DFT results

Formula; Space group; System; experimental value; Method; Remark; Result
Au₃In₄Sn; P4mm; -; -; PET-OMat-S (machine-learned potential); -; atomic volume 23.4 A^3/atom
Cd₃SbBr₃; Pm; -; -; MACE-MPA-0 (machine-learned potential); -; "Hill-averaged shear modulus G_H 3.54 GPa; Hill-averaged Young's modulus 9.71 GPa; Voigt-Reuss-Hill Poisson ratio ν_VRH 0.371; polycrystalline longitudinal elastic wave velocity v_l 2.030 km/s; transverse wave speed c_T in a polycrystalline solid 0.918 km/s; θ_D from the mean sound velocity 90.52 K"
Cu₃AgGa₅; I4̄m2; -; -; PET-OMAD-S (machine-learned potential); -; bulk modulus B 87 GPa
Hf2Te; Cmcm; -; -; r2SCAN; doubtful: it includes the strain energy of another functional's geometry; heat of formation -0.34 eV atom⁻¹
CdTa₂O₆ (cadmium metatantalate); C2/m; -; -; HSE06; -; average nearest-neighbor distance at the 6-coordinate Cd site 2.356 Å
K₂TeBr₄I₂; C2/m; -1% biaxial strain in the (010) plane; -; PET-MAD-S 1.6+D3(BJ) (machine-learned potential); -; atomic volume 35.8 A^3/atom
TaReS₂Se₂; -; two-dimensional (2D) nanosheet; -; PBEsol; -; "nearest-neighbor distance averaged over all atoms 2.436 Å; z_max − z_min of the atomic positions 3.292 Å; lattice parameter a 3.234 Å; unit-cell edge length b 5.596 Å; average nearest-neighbor distance at the 6-coordinate Re site 2.451 Å"
MnVSe₃; P2₁/m; +1.5% biaxial strain in the (001) plane; -; r2SCAN+rVV10; -; net magnetic moment μ 0.00 μB per atom
Zr₂VSi₂; P4/mbm; -; -; SCAN+rVV10; -; atomic volume 16.8 A^3/atom
YLuAu₂In₄; Amm2; -; -; r2SCAN; -; calculated band gap 0.00 eV
NbMoO5; P4/nmm; -; -; MACE-MPA-0 (machine-learned potential); without LO-TO splitting; ω_max(Γ) 801 cm-1
full-Heusler MnCo₂Ge; -; -; band gap = 0 eV (L21 Heusler, metallic, no gap); HISS; -; calculated band gap 0.00 eV